DFT results

| crystal | symmetry | system | theory | remark | magnetic moment [μB per atom] | experiment |
|---|---|---|---|---|---|---|
| NbMnIrAl | F-43m | (110) face, 10.7 Å thick layer | HISS | - | 0.40 | - |
| Mg3Gd | Fm-3m | (110) face, 7.7 Å thick layer | HSE | not the ground state | 2.04 | - |
| Li2UBr6 | P-31c | sheet, 1 layer | r2SCAN+D3(BJ) | not the ground state | 0.22 | - |
| ScHfCuGa | F-43m | (110) face, 9.2 Å thick layer | vdW-DF | - | 0.01 | - |
| TaFeRhZn | F-43m | (110) face, 10.6 Å thick layer | rMS-RPBEl | - | 0.24 | - |
| GdScGe | I4/mmm | (100) face, 4.2 Å thick layer | r²SCAN | - | 2.67 | - |
| CaIrO3 | Cmcm | - | r²SCAN | - | 0.20 | saturation moment per atom = 0.008 μB (polycrystal, 5 K, SQUID magnetometry) |
| FeCu2Al4 | R-3m | (0001) surface, 13.2 Å film | GGA-PBEsol | - | 0.11 | - |